Q: What does rVV10 give for C$_{18}$F$_{12}$ (C2/c, no. 15)?
A: The mean atomic volume is 11.9 A^3/atom.

In the lab, unstrained TiSe2 (P-3m1) shows a volume of 21.80 Å³/atom (diffraction).
Q: What does rev-vdW-DF2 give for 1T-TiSe$_2$ (+0.75% uniaxial strain along [1-100])?
A: The mean atomic volume is 21.5 A^3/atom.

Q: What does MS-PBEl give for LaPdAl (P$\bar{6}$m2, no. 187)?
A: The mean atomic volume is 23.5 A^3/atom.

Q: What does PBEsol give for Sc$_3$Ti$_5$C$_8$ (R$\bar{3}$m, no. 166)?
A: The mean atomic volume is 10.7 A^3/atom.

Task: estimate the WC result for YWAs3 (P21/m) (-1.5% biaxial strain in the (001) plane).
Answer: mean atomic volume 28.8 A^3/atom

In experiments on Ru2Ge3 (Pbcn), the volume is 15.11 Å³/atom (diffraction).
Task: estimate the PET-OMat-S (machine-learned potential) result for Ru$_2$Ge$_3$ (C2/c, no. 15).
Answer: mean atomic volume 17.4 A^3/atom

Task: estimate the LDA result for TlSe-type In$_{0.5}$Ga$_{0.5}$Se (+0.8% uniaxial strain along [110]).
Answer: mean atomic volume 23.9 A^3/atom

Q: What does HSE06 give for La$_2$AgHg (Fm$\bar{3}$m, no. 225)?
A: The mean atomic volume is 29.1 A^3/atom.

Task: estimate the optPBE-vdW result for Hf$_4$TiAl$_3$ (Fmmm, no. 69).
Answer: mean atomic volume 19.2 A^3/atom

As measured, unstrained Ru (P63/mmc) has a volume of 13.57 Å³/atom (diffraction).
Task: estimate the EAM (force field) result for hcp Ru (P6$_3$/mmc, no. 194) (-0.75% uniaxial strain along [11-20]).
Answer: mean atomic volume 13.5 A^3/atom

Experiment gives unstrained SiO2 (P3121) a volume of 12.62 Å³/atom (diffraction).
Task: estimate the Vashishta (force field) result for SiO$_2$ (P6$_3$22, no. 182) (-2.4% uniaxial strain along [11-20]).
Answer: mean atomic volume 14.7 A^3/atom

Task: estimate the MACE-MPA-0 (machine-learned potential) result for CuAgP$_2$O$_4$ (P1, no. 1).
Answer: mean atomic volume 15.7 A^3/atom

Q: What does PBEsol give for VMoP$_2$ (P6$_3$/mmc, no. 194)?
A: The mean atomic volume is 13.5 A^3/atom.

Task: estimate the HSE06 result for Pd$_5$Ag$_2$Se (I4mm, no. 107).
Answer: mean atomic volume 16.4 A^3/atom

Task: estimate the rVV10 result for Zr2Fe3Ni (R-3m) (remark: not the ground state).
Answer: mean atomic volume 14.3 A^3/atom

Task: estimate the r2SCAN+D3(BJ) result for C2Cl4N3P (Cmcm) (at 4 GPa).
Answer: mean atomic volume 16.3 A^3/atom

Task: estimate the rev-vdW-DF2 result for Ti$_3$VSe$_3$Te$_5$ (P3m1, no. 156).
Answer: mean atomic volume 24.8 A^3/atom

Q: What does MACE-MPA-0 (machine-learned potential) give for Nb$_2$Sn (P6$_3$/mmc, no. 194)?
A: The mean atomic volume is 18.9 A^3/atom.

Task: estimate the r²SCAN result for Sc$_2$TaC$_2$ (C2/c, no. 15) (-3% biaxial strain in the (001) plane).
Answer: mean atomic volume 13.9 A^3/atom

Task: estimate the MACE-MPA-0 (machine-learned potential) result for ordered Ta$_{0.5}$Nb$_{0.5}$Pd$_2$ (Cmmm, no. 65).
Answer: mean atomic volume 16.3 A^3/atom

Q: What does PET-OMat-S (machine-learned potential) give for CoGe$_2$ (P4$_2$/mnm, no. 136)?
A: The mean atomic volume is 17.0 A^3/atom.

Task: estimate the HISS result for LiIrPb2O6 (R3).
Answer: mean atomic volume 11.9 A^3/atom

In the lab, InSb (F-43m) at ambient pressure shows a volume of 34.12 Å³/atom (diffraction).
Task: estimate the r²SCAN result for InSb (P6$_3$/mmc, no. 194) (at 1 GPa).
Answer: mean atomic volume 28.1 A^3/atom

Q: What does PBEsol give for TeSe3O (P1)?
A: The mean atomic volume is 23.9 A^3/atom.

Measurements on Zn2La (Imma) find a volume of 23.00 Å³/atom (diffraction).
Q: What does PBEsol give for Zn$_2$La (Fd$\bar{3}$m, no. 227)?
A: The mean atomic volume is 20.1 A^3/atom.

Q: What does r²SCAN give for Cr$_4$Mo$_3$ (C2/m, no. 12)?
A: The mean atomic volume is 13.3 A^3/atom.

Task: estimate the PET-OMat-S (machine-learned potential) result for Mn$_2$FePt$_9$ (P$\bar{3}$m1, no. 164).
Answer: mean atomic volume 15.0 A^3/atom

Task: estimate the PBEsol result for ScCoGeC (Pmc2$_1$, no. 26).
Answer: mean atomic volume 13.9 A^3/atom

Experiment gives Fe (Im-3m) a volume of 11.64 Å³/atom (10 K, diffraction).
Task: estimate the PET-OMat-S (machine-learned potential) result for bcc Fe (Im$\bar{3}$m, no. 229).
Answer: mean atomic volume 11.4 A^3/atom

Q: What does r²SCAN give for Mo$_3$Pd$_2$ (I4/mmm, no. 139)?
A: The mean atomic volume is 15.1 A^3/atom.

Q: What does r²SCAN give for Sr2TiBiSe6 (R-3)?
A: The mean atomic volume is 28.3 A^3/atom.

Q: What does HSE12 give for Li2MgSnTe4 (I-4)?
A: The mean atomic volume is 32.7 A^3/atom.